Formula, Symmetry, Case, Functional, Remark, Result, observed
Dy5Hf3N8, R-3m, (01-12) surface, r2SCAN, -, Ead of H using r²SCAN -0.39 eV, -
CuAlSeS, I2₁2₁2₁, -, r2SCAN, -, density 4.20 g/cm3; signed distance to the hull of all other phases (positive above) 9 meV atom⁻¹; energy of cohesion 4.10 eV per atom, -
Hf3N4, Pnma, -, r2SCAN, -, V/N 12 Å³/atom, Hf3N4 (I-43d): volume 10.75 Å³/atom (diffraction)
Ba₄In₆O₁₃(001) surface, Iba2, -, r2SCAN, perhaps lowered by a distortion, surface energy per unit area 1.1 J/m^2, -
FeB-type hafnium monoboride(102) surface, Pnma, -, r2SCAN, -, surface energy per unit area 2.5 J/m^2, -
ordered BaHf₀.₅Ti₀.₅O₃, P4mm, -, HSE06, -, calculated Eg (direct) 4.14 eV; calculated fundamental gap including spin–orbit effects 4.10 eV; density 7.22 g/cm3; signed distance to the hull of all other phases (positive above) 1 meV atom⁻¹, "BaHf0.5Ti0.5O3 (alloy, amorphous): optical gap 4.6 eV (film, direct allowed transition fit, spectroscopic ellipsometry)"
Li₂LaCu₉, R3̄m, -, r2SCAN, -, total magnetic moment per atom 0.0 μ_B/atom, -
CaPdSn, Pnma, (100) surface, r2SCAN, -, surface energy per unit area 1.1 J/m^2, -
sphalerite zinc monoselenide, -, -, r2SCAN, -, incompressibility 66 GPa, bulk modulus 62.5 GPa
Hf5Ge3N, P63/mcm, no spin, r2SCAN, -, density 12.44 g/cm3; energy of cohesion 6.42 eV per atom; N(EF) 0.322 per eV per atom, -
η6-Cu₅Sn₄(310) surface, C2, -, r2SCAN, -, surface energy per unit area 0.8 J/m^2, -
Pr₂ScSi₂, P4/mbm, -, r2SCAN, 4f moments left out; the magnetic order is undecided, total magnetic moment per atom 0.1 μ_B/atom, -
SrPbSe₂, P4/mmm, -, r2SCAN+rVV10, -, ΔEf -1.5 eV per atom, -
BaB₂Se₆, Cmce, -, HSE06, -, calculated E_gap 2.6 eV, -
Zr2Ti2C3, C2/m, (201) surface, r2SCAN, -, surface energy per unit area 2.2 J/m^2, -
Pd₄Cu₃Ga₂, I4/mmm, -, r2SCAN, -, calculated E_gap 0.0 eV, -
scandium digermanide (ScGe₂), Cmcm, (061) facet, r2SCAN+rVV10, -, surface energy per unit area 1.2 J/m^2, -
dipotassium selenate (K₂SeO₄), Pnma, -, r2SCAN+rVV10, -, modulus of elasticity in shear 12 GPa; Young modulus 31 GPa, -
Fe6CoAl, R3m, -, r2SCAN, -, total magnetic moment per atom 2.1 μ_B/atom, -
K₂Au₃Pb, Pmma, -, r2SCAN, -, total magnetic moment per atom 0.0 μ_B/atom, -
zirconium molybdenum phosphate (Zr₂MoO₄(PO₄)₂), Pbcn, -, r2SCAN, -, high-frequency dielectric constant ε∞ (r2SCAN) 3.08, -
lithium nitridotungstate (Li₆WN₄), P4₂/nmc, -, r2SCAN, -, V/N 10 Å³/atom, -
Cu₂VO₃(AsO₄), Cc, (111̄) facet, r2SCAN+U+rVV10, perhaps lowered by a distortion, surface energy per unit area 0.7 J/m^2, -
Ti₂NbZn, I4/mmm, -, r2SCAN, -, V/N 16 Å³/atom, -